DFT results

With SCAN, we obtain for BrClK$_2$ (space group P4/mmm) a m$_h$* (harmonic average over directions) of 1.441 m₀. Calculations on a 2D sheet of germanium selenide with PBE yield a theoretical band-gap energy of 0.9 eV. With PBE+D3(BJ), we obtain for Al$_4$S$_2$SeTe (space group P3m1) (ordering with P3m1 symmetry, 12% of pairs unlike) a configurational energy relative to the ordered P3m1 structure containing 25% unlike pairs of -0.133 meV per atom. With PBE, we obtain for CoMo$_2$NiP$_2$ (space group P$\bar{6}$2m) a mean atomic volume of 12 Å³/atom. Calculations on hexagonal molybdenum phosphide ((0001) in-plane biaxial strain of +1%) with PBE yield an ε$_⊥$ (normal to the (0001) plane) of -0.602 %. With MACE-MPA-0 (machine-learned potential), we obtain for CoMgO$_2$ (space group Pmn2$_1$) (remark: not the ground state) a bulk modulus B$_0$ of 128 GPa. Calculations on Li$_3$O$_8$PdRu$_3$ (space group R$\bar{3}$m) (at the lattice parameters of Li$_3$Fe$_3$PdO$_8$) with r2SCAN yield a spin polarization near the Fermi level of -87.85 % and a largest local magnetic moment (spin contribution) of 0.900 Bohr magnetons. Calculations on Ni$_2$PtSi$_4$Ti (space group Pm) ([001] axis strained uniaxially by -0.75%) with PBEsol yield a density of states N(E) averaged over approximately E$_F$ ± 0.2 eV of 0.506 states/eV per atom, an energy difference ΔE with respect to the unstrained lattice of 0.339 meV per atom and a σ$_{uniaxial}$ (tensile > 0) of -0.985 GPa. With PBE, we obtain for S$_8$Sn$_3$Zr (space group R$\bar{3}$m) a bulk modulus B$_0$ of 36 GPa. Calculations on a sheet of Hf2SSe2Te (-1.6% biaxial strain in its plane) with PBE yield a density of states N(E) averaged over approximately E$_F$ ± 0.2 eV of 0.148 states/eV per atom. Calculations on Al$_3$GaTe$_4$ (space group I$\bar{4}$2m) with PBEsol yield a heat of formation of -0.1 eV per atom. Calculations on AlN$_2$Y (space group P3m1) with r2SCAN yield a theoretical band-gap energy of 2.3 eV. Calculations on N$_2$ReZn (space group P6$_3$/mmc) with PET-MAD-S 1.6 (machine-learned potential) (remark: doubtful: it relaxed to a cell whose proportions differ from the given one's by over 8%) yield a bulk modulus B$_0$ of 260 GPa. Calculations on HgMoO$_6$Sr$_2$ (space group Fm$\bar{3}$m) (P = 7.5 GPa) with PBE yield a mean atomic volume of 14 Å³/atom. With PBEsol, we obtain for MnP-type NiSi (space group Pnma) (at 1.5 GPa) a longest Ni bond length in the first coordination shell of 2.645 angstrom and a (V − V$_0$)/V$_0$ of -0.811 %. Calculations on SbTi$_2$ (space group I4/mmm) with PBE yield a mean atomic volume of 19 Å³/atom. With PBEsol, we obtain for CuLiO$_2$ (space group C2/m) (P = 10 GPa) a unit cell dimension a of 5.412 angstrom, a lattice constant b of 2.680 angstrom, a c-axis length of 5.399 angstrom, a crystallographic density D$_x$ of 5.075 g/cm³, a nearest-neighbor distance averaged over all atoms of 1.869 angstrom and a shortest center-to-vertex distance in the Li coordination polyhedron of 2.008 angstrom. With MACE-MPA-0+D3(BJ) (machine-learned potential), we obtain for a sheet of InGaSe2 a lowest zone-center optical phonon frequency (negative if imaginary) of 48.01 cm⁻¹. With r²SCAN+D3(BJ), we obtain for Pt$_3$SSe$_7$Ti (space group Pm) (P = 1 GPa) a theoretical band-gap energy of 0.0 eV. Calculations on AgCuHgI$_4$ (space group P222) ((001) in-plane biaxial strain of +2%) with GFN1-xTB (tight binding) yield an energy difference ΔE with respect to the unstrained lattice of 2.606 meV per atom and a direction-averaged in-plane stress σ$_{ip}$ (positive for tension) of 0.566 GPa. Calculations on CoCuNi (space group I4mm) with MACE-MPA-0 (machine-learned potential) yield an elastic stiffness constant C$_{44}$ of 108.9 GPa, a ν$_{VRH}$ of 0.302, a longitudinal sound speed in the polycrystalline material of 5.580 km/s, a polycrystalline transverse sound velocity of 2.974 km/s and a Debye temperature from elastic wave velocities of 440.7 K. With PBEsol, we obtain for CrMoN$_2$ (space group Pmm2) a mean atomic volume of 9 Å³/atom. With PBEsol, we obtain for Ca2LaRuO6 (space group R-3) (remark: not the ground state; doubtful) a m$_h$* (harmonic average over directions) of 2.620 m₀. Calculations on AgCr$_2$CuSe$_4$ (space group Cm) ((001) in-plane biaxial strain of +1%) with MACE-MPA-0 (machine-learned potential) yield an energy difference ΔE with respect to the unstrained lattice of 1.317 meV per atom and a direction-averaged in-plane stress σ$_{ip}$ (positive for tension) of 1.013 GPa. With PBE, we obtain for beta-silver bismuth selenide ([0001] axis strained uniaxially by +3%) a unit cell dimension a of 4.158 angstrom, a c-axis length of 20.46 angstrom, a crystallographic density D$_x$ of 7.720 g/cm³, a nearest-neighbor distance averaged over all atoms of 2.924 angstrom, a shortest center-to-vertex distance in the Ag coordination polyhedron of 2.904 angstrom and a longest Ag bond length in the first coordination shell of 2.904 angstrom. In the lab, unstrained AgBiSe2 (P-3m1) shows a density of 7.95 g/cm³ (300 K, X-ray density). In the lab, unstrained AgBiSe2 (R-3m) shows a = 4.165, c = 19.793 Å (diffraction). With LDA, we obtain for GePt$_2$Si (space group P2$_1$) (at the lattice parameters of Ni$_2$GeSi) a density of states N(E) averaged over approximately E$_F$ ± 0.2 eV of 0.274 states/eV per atom. Calculations on B2 RhAl (space group Pm-3m) with TPSS (remark: doubtful) yield a mean magnitude of the group velocity on the Fermi surface of 5.243 10⁵ m/s. Calculations on MoO$_6$W (space group P2$_1$/m) (under biaxial strain of +2.25% in the (001) plane, other dimensions fixed) with LDA yield a m$_h$* (harmonic average over directions) of 1.752 m₀. Calculations on HfSe$_4$Zr (space group I$\bar{4}$m2) ([001] axis strained uniaxially by -3%) with PET-OMat-S+D3(BJ) (machine-learned potential) (remark: without LO-TO splitting) yield an ω$_{max}$(Γ) of 218 cm⁻¹. With GW (G0W0@PBE), we obtain for Sc2GaN3 (space group P-3m1) a theoretical lowest direct band-gap energy E$_{dir}$ of 3.027 eV. Calculations on Al$_2$GaP$_3$ (space group I$\bar{4}$m2) with GFN1-xTB (tight binding) yield a G$_{VRH}$ of 37.66 GPa, an E$_{VRH}$ of 95.37 GPa, an elastic stiffness constant C$_{11}$ of 125.8 GPa, an elastic stiffness constant C$_{12}$ of 28.12 GPa, an elastic stiffness constant C$_{13}$ of 50.89 GPa and an elastic stiffness constant C$_{33}$ of 101.0 GPa. With MACE-MPA-0 (machine-learned potential), we obtain for C$_5$W$_3$Zr$_3$ (space group Cm) a mean atomic volume of 13 Å³/atom.